Simulation summary

PET-OMAD-S (machine-learned potential) predicts that tetragonal AlP [P4₂/mnm] has a volume per atom of 21.4 Å3/atom.
r2SCAN+D3(BJ)-ATM predicts that tetragonal Cl₄Rb₂Zn [I4/mmm] has a volume per atom of 27.8 Å3/atom. In the lab, Cl4Rb2Zn (Pnma) shows a volume of 30.21 Å³/atom (diffraction).
DFT-HSE06 gives monoclinic AcCs₂LaS₂Se₂ [P2/m] a volume per atom of 35.9 Å3/atom.
DFT-HSE06 predicts that tetragonal BMg₃N₃ [P4/mmm] has a volume per atom of 10.6 Å3/atom. Measurements on BMg3N3 (P63/mmc) find a volume of 12.46 Å³/atom (diffraction).
PET-MAD-S 1.6+D3(BJ) (machine-learned potential) gives monoclinic CsHS [P2₁/m] a volume per atom of 29.4 Å3/atom.
DFT-r2SCAN predicts that tetragonal CGeSi₂ [P4̄m2] (at p = 5 GPa) has a volume per atom of 14.5 Å3/atom.
WC gives hexagonal Cu₂K₂SeTe [P6̄m2] a volume per atom of 26.0 Å3/atom.
DFT-PBEsol predicts that hexagonal KO₂Sc [P6₃/mmc] has a volume per atom of 13.4 Å3/atom.
DFT-r2SCAN gives monoclinic CsNbRb₂Se₃Te [Cm] a volume per atom of 40.1 Å3/atom.
DFT-r2SCAN predicts that triclinic MoNbW₄ [P1̄] has a volume per atom of 16.1 Å3/atom.
BEEF-vdW predicts that tetragonal PbSe [I4/mmm] has a volume per atom of 30.9 Å3/atom. Experimentally, PbSe (Fm-3m) has a volume of 28.45 Å³/atom (120 K, diffraction).
DFT-r2SCAN gives Hf3TiMo2Pt2 [I4mm] a volume per atom of 17.5 Å3/atom.